First-principles data

According to r²SCANh, Li4Br3Cl (I-42m) has a computed band gap of 6.42 eV.
According to DFT (r2SCAN), FeCuSb (P4/nmm, No. 129) has a net magnetic moment of 0.87 μB per atom. As measured, it has a saturation moment per atom of 0.5667 μB (polycrystal, 2 K, SQUID magnetometry).
According to r²SCAN+rVV10, LaOSe (I41/acd, No. 142) has a density of 6.24 g/cm³, an energy above competing phases of 25 meV/atom and a cohesive energy of 6.13 eV/atom.
According to DFT (r2SCAN), Ni4Al5Si (P3m1, No. 156) has a density of 5.00 g/cm³, a cohesive energy of 4.75 eV/atom and a states at Fermi level of 0.233 per eV per atom.
According to DFT (r2SCAN), MgTi2Si2 (P4/mbm, No. 127) has a density of 3.71 g/cm³, an energy above competing phases of 135 meV/atom, a cohesive energy of 4.59 eV/atom and a states at Fermi level of 0.76 per eV per atom.
According to r²SCANh, PbWO4 (Cmc21, No. 36) has a computed least direct gap of 2.79 eV, a density of 9.12 g/cm³ and an energy above competing phases of 67 meV/atom. As measured, PbWO4 (I41/a) has a density of 8.46 g/cm³ (given as specific gravity). As measured, PbWO4 (scheelite, I41/a) has a band gap of 3.9 eV.
According to DFT (r2SCAN), ordered In0.5Ga0.5IrS3 (Fdd2, No. 43) has a bulk modulus of 98 GPa.
According to r²SCAN+U+rVV10 fit to orders, FePdOCl3 (P21/m) (transition: Néel) has a Curie-Weiss temperature by the fit to orders of -537 K, a magnon bandwidth by the fit to orders of 49 meV and a magnon speed by the fit to orders of 23.2 km/s.